First-principles data

Crystal & Symmetry & Case & observed & Theory & Remark & Mean atomic volume [A^3/atom] \\
\hline
C$_5$H$_{11}$NO$_5$ & Cc & 4 GPa & C5H11NO5 (Cc) at ambient pressure: volume 8.36 Å³/atom (122 K, diffraction) & r2SCAN+D3(BJ) & - & 7.0 \\
Ga3Al3N4P2 & P3m1 & -4.5% uniaxial strain along [11-20] & - & r2SCAN meta-GGA & - & 13.2 \\
NaCuCdS2 & P3m1 & at 4.5 GPa & - & DFT (PBEsol) & - & 18.1 \\
Tl2NbO3F & I4mm & -0.5% uniaxial strain along [100] & - & DFT (PBEsol) & - & 16.5 \\
CoPt3 & P4/nmm & - & CoPt3 (Pm-3m): volume 14.06 Å³/atom (diffraction) & HSE06 hybrid DFT & doubtful: it relaxed to a cell whose proportions differ from the given one's by over 8% & 14.5 \\
ordered Mg$_{0.625}$Hg$_{0.375}$ & Cmmm & - & Mg0.625Hg0.375 (P63/mcm): volume 21.90 Å³/atom (diffraction) & r2SCAN meta-GGA & - & 20.7 \\
C4N5Se3 & P-1 & at 4.5 GPa & - & rVV10 & - & 12.7 \\
Ti$_3$MnPd$_4$ intermetallic & P4/mmm & - & - & MACE-MPA-0 (machine-learned potential) & - & 15.1 \\